{"formula": "ScRu₂CoGa₄", "sg": "R3̄m, rhombohedral", "case": "substitutional iridium on the cobalt site (IrCo), 1 out of 4", "xc": "MGGAC", "density of states N(E) averaged over approximately EF ± 0.4 eV [states/eV per atom]": 0.361}
{"formula": "Cd₆SSe₂Te₃", "sg": "Pmm2, orthorhombic", "case": "substitutional arsenic on the selenium site (AsSe), 1 out of 4", "xc": "PET-OMat-S (machine-learned potential)", "substitution energy [eV]": 1.60}
{"formula": "IrZn₈", "case": "(100)-oriented film, approx. thickness: 8 Å, orientation: {110} (parent cubic basis)", "xc": "GGA-PBEsol", "vacuum work function [eV]": 3.99}
{"formula": "kermesite (antimony oxysulfide)", "case": "2D sheet, N = 2 layers", "xc": "r²SCAN", "mh* (harmonic average over directions) [m_e]": 1.787}
{"formula": "B₄PAsSb₂", "sg": "R3m, rhombohedral", "xc": "PET-MAD-S 1.6 (machine-learned potential)", "G_VRH [GPa]": 100.5, "Young's modulus E in the Hill approximation [GPa]": 238.1, "second-order elastic constant C11 [GPa]": 267.2, "second-order elastic constant C12 [GPa]": 62.82, "second-order elastic constant C13 [GPa]": 41.03, "second-order elastic constant C33 [GPa]": 308.5}
{"formula": "ZrTi₂C₃(110) surface", "sg": "I4/mmm, tetragonal", "case": "4.4 Å thick film", "xc": "BEEF-vdW", "density of states N(E) averaged over approximately EF ± 0.2 eV [states/eV per atom]": 0.217}
{"formula": "LaYGe₃(001) surface", "sg": "Cmcm, orthorhombic", "case": "8.0 Å thick film", "xc": "HISS", "vacuum work function [eV]": 3.61}
{"formula": "ordered InSe₀.₅S₀.₅", "sg": "P6₃mc, hexagonal", "xc": "LDA", "CBM effective mass [m_e]": 0.08}
{"formula": "Cd2Zn4S5Se", "sg": "Pm", "case": "Al substituting for Cd (next to 3 S and 1 Se), 1 in 4", "xc": "r²SCAN", "unit-cell edge length a [angstrom]": 6.895, "lattice constant b [angstrom]": 3.944, "lattice parameter c [angstrom]": 9.613, "average of the 4 shortest interatomic distances from the doping site [angstrom]": 2.346, "ΔV/V (per-atom volumes) [%]": -0.367}
{"formula": "M-gadolinium orthoniobate(110) surface", "case": "4.8 Å thick film", "xc": "HSE", "VBM depth below vacuum [eV]": 7.02}
{"formula": "MoCu₂Al₆", "sg": "P3̄m1, trigonal", "case": "substitutional iron on the molybdenum site (FeMo), 1 out of 4", "xc": "r²SCAN", "substitution energy [eV]": -0.44}
{"formula": "stannous selenide", "case": "substitutional antimony on the tin site (SbSn) in a sheet, 1 out of 18", "xc": "r²SCAN", "remark": "doubtful: the cells may differ in a second way, such as a distortion that only some of them made, so their differences needn't come from the stated change", "EA [eV]": 3.45}
{"formula": "HfTi₅AlC₃", "sg": "R3m, rhombohedral", "xc": "r²SCAN", "unit-cell edge length a [angstrom]": 3.067, "lattice parameter c [angstrom]": 50.52}
{"formula": "CdZn5O6", "sg": "C2/m", "case": "neutral Cd-on-Zn antisite (site 3 of 3), 24-atom cell", "xc": "GGA-PBEsol", "computed largest gap near EF [eV]": 0.322, "computed occupied-unoccupied gap [eV]": 0.322}
{"formula": "TiWO3", "sg": "C2/m", "case": "(100) surface, 15.6 Å film", "xc": "SCAN+rVV10", "vacuum work function [eV]": 4.18}
{"formula": "LaPtRhGe2", "sg": "P4/nmm", "xc": "MACE-MPA-0 (machine-learned potential)", "average volume per atom [Å3/atom]": 19.5}
{"formula": "La₃YO₆", "sg": "R3̄, rhombohedral", "case": "substitutional lead on the yttrium site (PbY) (site 1 of 2), 1 out of 4", "xc": "r²SCAN", "total spin magnetic moment of the cell [Bohr magnetons]": 1, "highest spin magnetic moment among all atomic sites [Bohr magnetons]": 0.206}
{"formula": "ordered RuGe₀.₅Si₀.₅", "sg": "Fm3̄m, cubic", "case": "neutral silicon-site vacancy (VSi), 32-atom supercell, referenced to the pure elements", "xc": "HSE", "remark": "doubtful: it includes the strain energy of another functional's geometry", "E_form [eV]": 1.68}
{"formula": "InGa₂Te₄", "sg": "I4̄, tetragonal", "case": "neutral gallium-site vacancy (VGa), 35-atom supercell, referenced to the pure elements", "xc": "r²SCAN", "remark": "doubtful: this method may have relaxed the cell to another structure than the given one", "E_form [eV]": -0.93}
{"formula": "YPt₅As", "sg": "P4/mmm, tetragonal", "case": "substitutional silicon on the arsenic site (SiAs), 1 out of 4", "xc": "optPBE-vdW", "density of states N(E) averaged over approximately EF ± 0.4 eV [states/eV per atom]": 0.262}
{"formula": "Rh₂Cd₅", "sg": "Pbam, orthorhombic", "case": "neutral rhodium-site vacancy (VRh), cell size N_atoms = 28", "xc": "r2SCAN+SOC", "density of states N(E) averaged over approximately EF ± 0.4 eV [states/eV per atom]": 0.398}
{"formula": "MgSc₄PdCu₂(112̄0) surface", "sg": "R3̄m, rhombohedral", "case": "4.7 Å thick film", "xc": "GGA-PBEsol", "density of states N(E) averaged over approximately EF ± 0.2 eV [states/eV per atom]": 1.082}
{"formula": "MoPd₆Zn", "sg": "P4/mmm, tetragonal", "xc": "HSE", "density of states N(E) averaged over approximately EF ± 0.4 eV [states/eV per atom]": 0.306}
{"formula": "Ni3V2O8", "sg": "Cmce", "case": "Cu substituting for Ni (site 2 of 2), 1 in 6", "xc": "HSE", "remark": "doubtful", "computed largest gap near EF [eV]": 2.904, "expt.": "undoped Ni3V2O8 (Kagome staircase, Cmce): band gap 2.29 eV (single crystal, 300 K, optical absorption)"}